With hybrid DFT (HSE06), we obtain for tetragonal MnNiSi4 (P4/mmm, #123) (remark: without LO-TO splitting) a highest-frequency Γ mode without LO–TO splitting of 540 1/cm.

With DFT-LDA, we obtain for orthorhombic GeS (Pnma, #62) (uniaxial strain ε = -0.8% along [001]) (remark: doubtful: it relaxed to a cell whose proportions differ from the given one's by over 8%; without LO-TO splitting) a highest-frequency Γ mode without LO–TO splitting of 313 1/cm.

Calculations on tetragonal AuBiF4 (I4_1/amd, #141) with DFT (PBEsol) (remark: without LO-TO splitting) yield a highest-frequency Γ mode without LO–TO splitting of 397 1/cm.

With r2SCAN+rVV10, we obtain for trigonal Hf2SnPtSe8 (P3m1, #156) (in the Hf2SnPtS8 lattice) (remark: without LO-TO splitting) a highest-frequency Γ mode without LO–TO splitting of 286 1/cm.

Calculations on hexagonal YHfPt4Ga2 (P-6m2, #187) with DFT (PBEsol) (remark: without LO-TO splitting) yield a highest-frequency Γ mode without LO–TO splitting of 215 1/cm.

Calculations on tetragonal PdMn8 (I4/mmm, #139) (in the PdNi8 lattice) with DFT (r2SCAN) (remark: doubtful: a missing or small moment may come from starting with too little spin, or none; without LO-TO splitting) yield a highest-frequency Γ mode without LO–TO splitting of 325 1/cm.

With HSEsol, we obtain for tetragonal Ti2WNi (P4/mmm, #123) (remark: without LO-TO splitting) a highest-frequency Γ mode without LO–TO splitting of 330 1/cm.

With DFT (r2SCAN), we obtain for defect chalcopyrite MnGa2Se4 (-3.6% equibiaxial strain in (001), other strain components zero) (remark: without LO-TO splitting) a highest-frequency Γ mode without LO–TO splitting of 268 1/cm. Measurements on unstrained MnGa2Se4 (I-4) find a highest zone-centre phonon of 255.3 cm⁻¹ (single crystal, 295 K, polarised Raman).

With DFT (r2SCAN), we obtain for scheelite SrWO4 (I4_1/a, #88) (uniaxial strain ε = +1.5% along [110]) (remark: without LO-TO splitting) a highest-frequency Γ mode without LO–TO splitting of 931 1/cm. Experiment gives unstrained SrWO4 (I41/a) a highest zone-centre phonon of 921 cm⁻¹ (room-temperature Raman scattering).

Calculations on IrAl7 (Cmmm) with PET-MAD-S 1.6 (machine-learned potential) (remark: without LO-TO splitting) yield a highest-frequency Γ mode without LO–TO splitting of 368 1/cm.

With hybrid DFT (HSE06), we obtain for YPd2Sn (Fm-3m) (remark: without LO-TO splitting) a highest-frequency Γ mode without LO–TO splitting of 171 1/cm.

Calculations on orthorhombic CsMgAgO2 (Cmme, #67) with DFT (PBEsol) (remark: without LO-TO splitting) yield a highest-frequency Γ mode without LO–TO splitting of 541 1/cm.

Calculations on trigonal GaB2P3 (P3m1, #156) with vdW-DF3-opt2 (remark: without LO-TO splitting) yield a highest-frequency Γ mode without LO–TO splitting of 748 1/cm.

With DFT (r2SCAN), we obtain for orthorhombic SbNbO4 (Cmc2_1, #36) (ε_biax = -0.8% in the (001) plane) (remark: without LO-TO splitting) a highest-frequency Γ mode without LO–TO splitting of 893 1/cm.

With PET-OMat-S (machine-learned potential), we obtain for tetragonal YBiV2O8 (I-4m2, #119) (remark: without LO-TO splitting) a highest-frequency Γ mode without LO–TO splitting of 853 1/cm.

With DFT (PBEsol), we obtain for monoclinic InNbO4 (P2/c, #13) (sheared by +4.5% between the [100] and [010] axes) (remark: without LO-TO splitting) a highest-frequency Γ mode without LO–TO splitting of 793 1/cm. Experiment gives unstrained InNbO4 (P2/c) a highest zone-centre phonon of 817 cm⁻¹ (powder, Raman spectroscopy).

Calculations on hexagonal Y2AgAuTe (P-6m2, #187) (P = 1.5 GPa) with DFT (PBEsol) (remark: without LO-TO splitting) yield a highest-frequency Γ mode without LO–TO splitting of 204 1/cm.

With DFT (r2SCAN), we obtain for cubic CdS (F-43m, #216) (ε_biax = +3% in the (111) plane) (remark: without LO-TO splitting) a highest-frequency Γ mode without LO–TO splitting of 218 1/cm. In the lab, CdS (F-43m) shows a highest zone-centre phonon of 246 cm⁻¹ (film, 4.1 nm, 100 K, in situ resonant Raman).

With DFT (r2SCAN), we obtain for tetragonal WO3 (P-42_1m, #113) (ε_biax = +1.5% in the (001) plane) (remark: without LO-TO splitting) a highest-frequency Γ mode without LO–TO splitting of 1048 1/cm.

With DFT (r2SCAN), we obtain for orthorhombic Be2PN3 (Cmc2_1, #36) (remark: without LO-TO splitting) a highest-frequency Γ mode without LO–TO splitting of 1026 1/cm.

Calculations on tetragonal MgBi2O6 (P4_2/mnm, #136) (ε_biax = +1% in the (001) plane) with BEEF-vdW (remark: without LO-TO splitting) yield a highest-frequency Γ mode without LO–TO splitting of 591 1/cm.

With r2SCAN+D3(BJ), we obtain for trigonal TaSnS2Se2 (P3m1, #156) (remark: without LO-TO splitting) a highest-frequency Γ mode without LO–TO splitting of 363 1/cm.

Calculations on K2TlTaSe4 (I-42m) (-3.6% biaxial strain in the (001) plane) with DFT (PBEsol) (remark: without LO-TO splitting) yield a highest-frequency Γ mode without LO–TO splitting of 271 1/cm.

Calculations on trigonal PdAuNiSn2 (P3m1, #156) (+1% equibiaxial strain in (10-10), other strain components zero) with hybrid DFT (HSE06) (remark: without LO-TO splitting) yield a highest-frequency Γ mode without LO–TO splitting of 202 1/cm.

With DFT (PBEsol), we obtain for tetragonal SrAlPdGe2 (I-4m2, #119) (remark: without LO-TO splitting) a highest-frequency Γ mode without LO–TO splitting of 298 1/cm.

Calculations on tetragonal NaCa2BiO (P4/mmm, #123) with SOGGA (remark: without LO-TO splitting) yield a highest-frequency Γ mode without LO–TO splitting of 335 1/cm.

With rVV10, we obtain for rhombohedral C5N4 (R3c, #161) (remark: without LO-TO splitting) a highest-frequency Γ mode without LO–TO splitting of 2284 1/cm.

With SevenNet-0 (machine-learned potential), we obtain for L12 CrPd3 (Pm-3m) (+2.25% shear strain between [110] and [001]) (remark: not the ground state; without LO-TO splitting) a highest-frequency Γ mode without LO–TO splitting of 183 1/cm.

Calculations on trigonal SrOs2O6 (P-31m, #162) with hybrid DFT (HSE06) (remark: without LO-TO splitting) yield a highest-frequency Γ mode without LO–TO splitting of 691 1/cm.

Calculations on trigonal AgInSe2 (P3m1, #156) with MACE-MPA-0 (machine-learned potential) (remark: without LO-TO splitting) yield a highest-frequency Γ mode without LO–TO splitting of 203 1/cm. When AgInSe2 (I-42d) is measured, the highest zone-centre phonon is 219 cm⁻¹ (single crystal, polarised far-infrared reflectivity at room temperature).

With PET-OMat-S (machine-learned potential), we obtain for tetragonal Mg2Os2P (P4/mbm, #127) (remark: without LO-TO splitting) a highest-frequency Γ mode without LO–TO splitting of 418 1/cm.

Calculations on hexagonal LaPtSn (P-6m2, #187) (ε_biax = -3.6% in the (11-20) plane) with PET-MAD-S 1.6 (machine-learned potential) (remark: without LO-TO splitting) yield a highest-frequency Γ mode without LO–TO splitting of 179 1/cm.